According to PBE, 3C-SiC in F-43m, cubic (uniaxially strained by +2% along [001]) has a frequency of the lowest Γ-point optical mode (negative values denote imaginary frequencies) of 764.8 cm⁻¹. At the PBEsol level, gamma-CuBr in F-43m, cubic (under biaxial strain of +2% in the (001) plane) shows a frequency of the lowest Γ-point optical mode (negative values denote imaginary frequencies) of 134.1 cm⁻¹. According to PBE, MgPb2S2Se in Immm has a formation energy per atom of -0.8 eV per atom. According to PET-OMAD-S (machine-learned potential), α-CdSO4 in Pmn21, orthorhombic has an atomic volume of 12 Å3/atom. In experiments on CdSO4 (Pmn21), the volume is 12.12 Å³/atom (diffraction). According to LDA, RuNi3Si4 in Pm has a density of states within about 0.2 eV of the Fermi energy of 0.224 states/eV per atom. At the r2SCAN+D3(BJ) level, BeBr2 in Ibam, orthorhombic shows a harmonic average of the effective mass of holes over crystal directions of 2.493 m_e. According to rSCAN, VW2CN2 in P3m1, trigonal has a density of states within about 0.2 eV of the Fermi energy of 0.330 states/eV per atom. According to AM05, In4O4SeS in P-6m2, hexagonal (under biaxial strain of -0.5% in the (0001) plane) has a strain energy of 0.477 meV per atom and a ⟨σ_∥⟩ (tension positive) of -0.992 GPa. At the r2SCAN+D3(BJ)-ATM level, ZnCdTe2 in P-4m2 shows an atomic volume of 31 Å3/atom. At the PBEsol level, W2IrPt in Pmm2 (+3% uniaxial strain along [010]) shows a density of states within about 0.2 eV of the Fermi energy of 0.503 states/eV per atom, an average Fermi velocity of 5.323 10⁵ m/s, a strain energy of 22.86 meV per atom and a uniaxial tensile stress (negative in compression) of 16.26 GPa. At the PBEsol level, ScGaAlN3 in P3m1, trigonal (remark: doubtful) shows an average electronic part of the relative permittivity of 6.039. According to rVV10, a 2D sheet of MoSeTe (with the lattice vectors of HfSeTe) (remark: doubtful) has a work function Φ of 5.1 eV.